DFT results

PET-OMat-S (machine-learned potential) run on CrWP8 (space group C2) finished: V/N = 15.7 Å3/atom
DFT (PBEsol) run on Ga4Al3P6As (space group R3m) finished: V/N = 20.6 Å3/atom
PBE0 run on RbK2Cu3P2 (space group R-3m), uniaxially strained by +2.25% along [11-20] finished: V/N = 24.6 Å3/atom
HSE06 hybrid DFT run on Sr3AsClBr2 (space group P4/mmm), ε_biax = -1% in the (001) plane finished: V/N = 33.6 Å3/atom
r2SCAN meta-GGA run on tetragonal CaTiO3, uniaxially strained by +2.4% along [100] finished: V/N = 11.4 Å3/atom [measured: unstrained CaTiO3 (I4/mcm): volume = 11.76 Å³/atom (298 K, diffraction)]
r2SCAN meta-GGA run on MoAg7 (space group I4/mmm) (remark: not the ground state) finished: V/N = 17.7 Å3/atom
HSE06 hybrid DFT run on Au8Zn2Ga (space group C2/m) finished: V/N = 16.8 Å3/atom
r2SCAN meta-GGA run on Ru3Ir2Ni2 (space group R-3m) finished: V/N = 13.0 Å3/atom